Simulation summary

compound	symmetry	case	method	remark	result	experiment
GeSi₇	Amm2	bismuth incorporated on the germanium sublattice (Bi_Ge), on 1 of 4 sublattice sites	PBEsol	-	lattice constant a 3.892 Å; lattice constant b 7.779 Å; lattice constant c 10.99 Å; mean distance from the doped site to its 4 nearest neighbours 2.636 Å; change in volume per atom 1.688 %	-
1T-PtTe₂(101̄0) surface	-	14.0 Å thick	AM05	-	work function 4.7 eV	PtTe2 (1T, P-3m1): work function = 4.65 eV (single crystal, (001) face, ultraviolet photoelectron spectroscopy)
NbSiC₂(112̄0) surface	P6₃mc	4.8 Å thick	PET-MAD-S 1.6 (machine-learned potential)	-	surface energy 2.0 J/m2	-
SiGeC₁₄	Imm2	-	PET-OMat-S (machine-learned potential)	-	bulk modulus 308 GPa	-
ScAgSn	P31m	-	r2SCAN	-	density of states within about 0.4 eV of the Fermi level 0.256 states/eV per atom	-
W5Mo	Cmmm	(010) surface, 4.5 Å film	LDA	doubtful: it includes the strain energy of another functional's geometry	surface energy 3.6 J/m2	-
WMoSi₄	P2₁/m	-	PBE	-	density of states within about 0.4 eV of the Fermi level 0.130 states/eV per atom; shear modulus (Hill average) 183.8 GPa; Young's modulus (Hill average) 427.8 GPa; Poisson's ratio (Hill average) 0.164; longitudinal speed of sound in a polycrystal 7.577 km/s; transverse speed of sound in a polycrystal 4.805 km/s	-
BiRuAl₂O₆	R3	manganese incorporated on the aluminum sublattice (Mn_Al) (site 2 of 2), x_Mn = 12.5%	PBEsol	-	lattice constant a 5.197 Å; lattice constant c 13.43 Å; mean distance from the doped site to its 6 nearest neighbours 1.976 Å; change in volume per atom 0.272 %	-
In₃GaSe₃S	Pm	nanosheet, layer count 1	PBE+D3(BJ)	doubtful	hole mass (harmonic mean over directions) 7.489 m_e	-
Ni₃IrGe₂Si₂	I4mm	-	PBE	-	density of states within about 0.4 eV of the Fermi level 0.245 states/eV per atom	-
HfTa₂C₃(0 1 0) surface	Immm	6.7 Å thick	r2SCAN	-	surface energy 1.7 J/m2	-
PdIr(101̄1) surface	R3̄m	9.4 Å thick	PET-MAD-S 1.6 (machine-learned potential)	-	surface energy 2.2 J/m2	-
WCo	P-6m2	(11-20) surface, 8.1 Å film	PBEsol	-	surface energy 3.0 J/m2	-
CoNiCu₂	I4̄m2	-	EAM (force field)	-	volume 11 Å³/atom	-
LaBiS₃	P3m1	-	MACE-MPA-0 (machine-learned potential)	-	volume 26 Å³/atom	-
HfWO₄(1 0 0) surface	Cmmm	13.5 Å thick	PBEsol	-	work function 4.7 eV	-
CsCrF₄	P6̄2m	-	PBEsol	-	formation energy -2.7 eV/atom	-
MoSi2-type Cr₂Al(1 1 0) surface	-	8.4 Å thick	PBE	doubtful	calculated band gap 0.0 eV	-
GaSb(1 1 0) surface	-	10.8 Å thick	LDA	-	calculated band gap 0.4 eV	bulk GaSb (sphalerite, F-43m): band gap = 0.72 eV (at Γ)
SrTiGeO₅	P2₁/c	neutral strontium vacancy (V_Sr), 32-atom cell, chemical potentials of the pure elements	PBEsol	doubtful	formation energy 10.0 eV	-
Mg₂Zn₂S₃Se(112̄0) surface	P3m1	7.9 Å thick	PBE0@PBE	-	calculated smallest direct gap 4.465 eV	-
InAlPSb	P3m1	(11-20) surface, 8.5 Å film	PET-MAD-S 1.6 (machine-learned potential)	-	surface energy 0.3 J/m2	-
C40 VSi₂(0001) surface	P6₄22	4.2 Å thick	PET-OMat-S (machine-learned potential)	-	surface energy 2.0 J/m2	-
Pb3CdSn2TeSe5	Cmmm	-	LDA	doubtful: it includes the strain energy of another functional's geometry	energy of mixing from Pb3CdSn2Te6 and Pb3CdSn2Se6 in the Cmmm structure 12.99 meV/atom	-